Ga$_{6}$P$_{5}$As (space group P3m1) by PET-OMat-S+D3(BJ) (machine-learned potential) -> formation energy -0.37 eV per atom
HfSnS$_{4}$, slab model of the (110) surface, around 8 Å thick, {100} surface in the parent cubic setting, substitutional O on the outermost S sites by PBEsol -> electron affinity 5.12 eV
AgBiAsI (space group R3m), (11-20) surface, 8.3 Å film by HSE06+D3(BJ) (remark: doubtful: the cells may differ in a second way, such as a distortion that only some of them made, so their differences needn't come from the stated change) -> ionization potential 5.44 eV
CoAuSi2 (space group Pmn21) by PET-OMat-S (machine-learned potential) -> lowest optical phonon at the zone centre (negative if imaginary) 54.91 cm⁻¹
LuAu$_{2}$In (space group Fm$\bar{3}$m), neutral missing indium atom, 32-atom simulation cell by r²SCAN -> density of states within about 0.4 eV of the Fermi level 0.398 states/eV per atom
(010) In$_{3}$Ga$_{2}$P$_{3}$As$_{2}$ surface (space group Cm), 4.1-Å-thick slab by PBE -> surface energy 0.42 J/m²
(110) zinc blende gallium phosphide surface (space group F$\bar{4}$3m), 7.7-Å-thick slab by RPBE (remark: doubtful: it includes the strain energy of another functional's geometry) -> surface energy 0.64 J/m² [lab value: surface energy = 1.5 J/m² (single crystal, (110) face, indentation bend fracture)]
GeSi$_{9}$C$_{2}$ (space group Pm), substitutional phosphorus on the silicon site (site 3 of 9), substitution level 1/18 by PET-OMat-S (machine-learned potential) -> substitution energy 0.72 eV
TiHf$_{2}$NbO$_{8}$ (space group Pmmm), neutral antisite titanium on the hafnium sublattice (site 1 of 2), 36-atom simulation cell by LDA -> density of states within about 0.4 eV of the Fermi level 0.263 states/eV per atom
(0001) alpha-quartz silica surface, 5.4-Å-thick slab by PBEsol -> electron affinity 4.74 eV [lab value: SiO2 (phase not stated): electron affinity = 0.9 eV]
boron nitride (BN) (space group P$\bar{6}$m2), 2D slab, layer number N = 1 by AM05 (remark: doubtful: it includes the strain energy of another functional's geometry) -> cleavage energy 0.08 J/m²
Ti$_{2}$Rh$_{3}$Co$_{3}$ (space group P$\bar{4}$m2), substitutional nickel on the cobalt site (next to 4 Co, 4 Rh and 4 Ti), doped with 16.7% nickel by PBE -> density of states within about 0.4 eV of the Fermi level 1.136 states/eV per atom, spin polarisation near the Fermi level -16.21 %
matlockite (PbFCl), neutral hydrogen at an interstitial site, 24-atom simulation cell by r²SCAN -> calculated widest gap near the Fermi level 3.910 eV, calculated gap between filled and empty levels 0.000 eV [lab value: undoped PbFCl (P4/nmm): band gap = 5.2 eV (single crystal, reflection spectroscopy)]
(110) ScCoSn surface (space group Fmmm), 4.6-Å-thick slab by PBE -> density of states within about 0.2 eV of the Fermi level 0.806 states/eV per atom
SrCaTiSnO$_{6}$ (space group I$\bar{4}$) by MACE-MPA-0 (machine-learned potential) -> highest zone-centre vibration of the computed cell 755.0 cm⁻¹
InGa$_{3}$AlP$_{2}$As$_{3}$ (space group Cm) by PET-OMAD-S (machine-learned potential) -> formation energy -0.33 eV per atom
t-sodium thiophosphate by r2SCAN+D3(BJ) (remark: doubtful: it includes the strain energy of another functional's geometry) -> formation energy -1.13 eV per atom
covellite CuS (space group P63/mmc), neutral S vacancy (5-fold site), 36-atom cell, Cu-rich by PBEsol -> formation energy 2.25 eV
(010) VCoSi surface (space group Pnma), 3.5-Å-thick slab by LDA (remark: doubtful) -> density of states within about 0.2 eV of the Fermi level 0.844 states/eV per atom
NaCuCl$_{2}$ (space group P3m1) by PBE+rVV10L -> calculated band gap 0.98 eV
Al$_{2}$PAs (space group R3m), substitutional germanium on the arsenic site, in-plane biaxial strain of +1.2%, (0001) orientation (pseudocubic {111}), 1-in-7 substitution by LDA (remark: doubtful: it includes the strain energy of another functional's geometry) -> substitution energy 2.09 eV
Ge$_{3}$Sn$_{2}$SiN$_{8}$ (space group Pm), neutral hydrogen at an interstitial site, 28-atom simulation cell by PBEsol -> largest shift of a host atom 0.702 Å
(100) Ga$_{5}$P$_{2}$As$_{2}$Sb surface (space group I$\bar{4}$m2), 8.0-Å-thick slab by PBE -> electron affinity 4.01 eV
(100) In$_{5}$P$_{4}$As surface (space group I$\bar{4}$m2), 8.5-Å-thick slab by MACE-MPA-0 (machine-learned potential) -> surface energy 0.53 J/m²
AlBSb$_{2}$ (space group P$\bar{4}$m2) by PBE (remark: doubtful: the cell and its end members may not have kept one structure) -> energy of mixing from BSb and AlSb in the F-43m structure 185.2 meV/atom
AgInI$_{4}$ (space group P2/m), 2D slab, layer number N = 1 by r²SCAN (remark: doubtful: it includes the strain energy of another functional's geometry) -> formation energy -0.65 eV per atom
Pt2GeSi (space group Pmn21), (100) surface, 7.3 Å film by PBE -> density of states within about 0.2 eV of the Fermi level 0.410 states/eV per atom
(11$\bar{2}$0) Au$_{2}$In$_{3}$Sn surface (space group R3m), 9.3-Å-thick slab by PET-OMAD-S (machine-learned potential) -> surface energy 0.64 J/m²
α-SnS (space group Pnma), (110) surface, 7.6 Å film by LAK -> electron affinity 3.90 eV [lab value: SnS (Pnma): electron affinity = 3.65 eV (single crystal, 300 K, XPS and IPES)]
NbMo3S8 (space group Pmm2) by LDA -> density of states within about 0.4 eV of the Fermi level 0.240 states/eV per atom
(11$\bar{2}$0) PdGa$_{2}$Al$_{2}$Ge surface (space group R3m), 6.4-Å-thick slab by MACE-MPA-0 (machine-learned potential) -> surface energy 0.71 J/m²
InGaP$_{2}$ (space group Pmn2$_{1}$), neutral missing phosphorus atom (next to 1 Ga and 3 In), 32-atom supercell at -2.25% (001) epitaxial strain by PBE (remark: doubtful) -> net spin moment of the cell 0.482 μB, largest spin moment on one atom 0.047 μB